Computed values

tetragonal Ti2ZnSn [P4/mmm, no. 123] by PBEsol+DMFT -> largest lasting moment of a d shell in the paramagnet 0.337 μB, largest instantaneous moment of a d shell 1.702 μB, mass enhancement of the quasiparticles 1.355
cubic RhSn2 [Fm-3m, no. 225] by MS2 -> formation energy -0.51 eV/atom
L12 ZrPt3, (001) plane strained biaxially by +1.5% by MS-B86bl -> volume 16.3 Å³/atom [experiment: unstrained ZrPt3 (Pm-3m): volume = 15.88 Å³/atom (diffraction)]
tetragonal W3Rh2Pt [P4/mmm, no. 123] by OFR2 -> formation energy -0.18 eV/atom
half-Heusler MgPtSb, (110) plane strained biaxially by +1% by r2SCAN -> density 9.006 g/cm³, mean distance to the nearest neighbour 2.726 Å, shortest distance from Sb to its first shell of neighbours 2.727 Å, longest distance from Sb to its first shell of neighbours 2.741 Å, strain normal to the (110) plane -1.036 %
orthorhombic InVO4, (100) plane strained biaxially by +1.5% by r2SCAN -> energy relative to the unstrained cell 2.246 meV/atom, mean in-plane stress, positive in tension 1.753 GPa
tetragonal RuCo8 [I4/mmm, no. 139] by LDA -> magnetic moment 1.34 μB/atom
rhombohedral Mg2AsPS6 [R3, no. 146] by HSE06+D3(BJ) -> volume 20.1 Å³/atom
orthorhombic MoSnPb [Ima2, no. 46] by PBEsol -> bulk modulus 118 GPa
orthorhombic Ti2AgAl3 [Cmmm, no. 65], (010) plane strained biaxially by +1.5% by r2SCAN -> lowest optical phonon at the zone centre (negative if imaginary) 111.6 cm⁻¹
monoclinic GaAlSSe2 [Cc, no. 9], (001) plane strained biaxially by -1.5% by PBEsol -> lowest optical phonon at the zone centre (negative if imaginary) 61.67 cm⁻¹
CuAlSO [P2/m] by LDA (remark: doubtful) -> mean electronic relative permittivity 7.178, long-wavelength refractive index (mean over directions) 2.679
orthorhombic ordered Sc0.25Ga0.25Al0.5N [Cmmm, no. 65] by PBEsol -> transverse speed of sound in a polycrystal 5.644 km/s, elastic Debye temperature 883.2 K
BaAu2O4 [I41/a], +2.4% uniaxial strain along [001] by PET-OMAD-S+D3(BJ) (machine-learned potential) -> volume 14.7 Å³/atom [experiment: unstrained BaAu2O4 (I41/a): volume = 15.14 Å³/atom (diffraction)]
rhombohedral NaScAg2Cl6 [R3, no. 146] by rev-vdW-DF2 (remark: doubtful: it includes the strain energy of another functional's geometry) -> formation energy -1.52 eV/atom
Mg2Bi3As [C2], on the lattice of Mg2Sb3As by HSE06 -> calculated band gap 0.38 eV